PtCo2Nb (space group P4/mmm, No. 123) | r2SCAN+rVV10 | largest local moment 0.81 μ_B | spontaneous magnetization 0.21 T | Fermi-level spin polarization magnitude 58 % | E(lowest non-FM order) − E(FM) 17 meV per magnetic atom
PbMn3N (space group Pm-3m, No. 221) | r²SCAN | V/N 14.7 A^3/atom
NbAu3Te4 (space group P-42m, No. 111) | r2SCAN+rVV10 | crystallographic density Dx 8.88 g/cc | decomposition energy (negative if stable) 88 meV/atom | cohesion energy 3.69 eV per atom
Ba2NiIrO6 (space group Fm-3m) | r2SCAN+U | V/N 13.1 A^3/atom
Ca3SbBO3 (space group P63/mmc, No. 194) | r²SCAN | V/N 18.2 A^3/atom
WC-type VN (space group P-6m2, No. 187) | GGA-PBE | calculated bandgap energy 0.00 eV [measured: VN (NaCl type, Fm-3m): band gap = 0 eV (a metal, no gap)]
Lu2BaO4 (space group Cmcm, No. 63) | HSE | calculated bandgap energy 4.45 eV
P2O2Cl8 (space group P-1, No. 2) | PBE+D3 | formation enthalpy -0.99 eV per atom
InPt2La2 (space group P4/mbm, No. 127) | r²SCAN | crystallographic density Dx 10.49 g/cc | decomposition energy (negative if stable) 10 meV/atom | cohesion energy 5.49 eV per atom | total density of states (TDOS) at EF 0.64 per eV per atom
Sm4N2S3 (space group C2/m, No. 12) | GGA-PBE | formation enthalpy -1.87 eV per atom
PtF4 (space group Fdd2, No. 43) | r2SCAN+rVV10 | formation enthalpy -1.46 eV per atom [measured: formation enthalpy = -681.2 kJ/mol (at 298 K, by solution calorimetry)]
Zr3Sc4O12 (space group R3, No. 146) | GGA-PBE | formation enthalpy -3.47 eV per atom
Ti2LiCl6 (space group Fdd2, No. 43) | GGA-PBE | formation enthalpy -1.64 eV per atom
Co3CuO4 (space group Cmce, No. 64) | r2SCAN+U | total magnetic moment per atom 0.00 μB/atom
Ni5Ca (space group P6/mmm, No. 191) | PBE with spin-orbit coupling in second variation | PBE magnetic anisotropy constant K 1.23 MJ/m³ | PBE magnetic anisotropy energy (MAE) per magnetic atom 0.123 meV | PBE orbital magnetic moment of the most magnetic atom 0.039 μ_B
antifluorite Na2S | r²SCAN | V/N 23.0 A^3/atom [measured: volume = 23.39 Å³/atom (diffraction)]